Benchmark for InI3 (R-3)

Band gap: calculated: HSEsol 2.63 eV; r²SCAN+rVV10 1.95 eV; HSE 2.48 eV | lab: 2.01 eV (powder, diffuse reflectance)